{"compound": "AlSrSi", "space_group": "#129", "method": "PET-OMat-S (machine-learned potential)", "remark": "doubtful: it relaxed to a cell whose proportions differ from the given one's by over 8%", "energy of formation [eV per atom]": -0.3}
{"compound": "V₃Ta₂HfC₃", "space_group": "#156", "method": "PET-OMat-S (machine-learned potential)", "energy of formation [eV per atom]": -0.5}
{"compound": "In₂Sc₂Y₃N₇", "space_group": "#139", "method": "DFT (r2SCAN)", "energy of formation [eV per atom]": -1.4}
{"compound": "InAu₂Ca", "space_group": "#123", "method": "DFT-LDA", "energy of formation [eV per atom]": -0.6}
{"compound": "Pt₂Ru₄WTa", "space_group": "#139", "method": "SevenNet-l3i5 (machine-learned potential)", "energy of formation [eV per atom]": -0.3}
{"compound": "InLiNa₂Cl₆", "space_group": "#146", "method": "PET-MAD-S 1.6 (machine-learned potential)", "energy of formation [eV per atom]": -1.8}
{"compound": "fluorite-type BaBr₂", "method": "DFT (PBEsol)", "energy of formation [eV per atom]": -2.4, "measured": "BaBr2 (Pnma): formation enthalpy = -757.7 kJ/mol (single crystal, 298.15 K, solution calorimetry)"}
{"compound": "CuRhIrTi", "space_group": "#47", "method": "r2SCAN+D3(BJ)", "energy of formation [eV per atom]": -0.6}
{"compound": "PbZn3STe3", "space_group": "R3m", "method": "optB88-vdW", "energy of formation [eV per atom]": -0.4}
{"compound": "ordered In₀.₇₅Ga₀.₂₅Se₀.₇₅S₀.₂₅", "space_group": "#160", "method": "HSE06+D3(BJ)", "energy of formation [eV per atom]": -0.6}
{"compound": "InIr₂Hf", "space_group": "#225", "method": "hybrid DFT (HSE06)", "remark": "doubtful: it includes the strain energy of another functional's geometry", "energy of formation [eV per atom]": -0.8}
{"compound": "TeO2", "space_group": "C2", "method": "SevenNet-0 (machine-learned potential)", "energy of formation [eV per atom]": -1.0, "measured": "TeO2 (P41212): formation enthalpy = -322.7 kJ/mol, or -1.115 eV per atom"}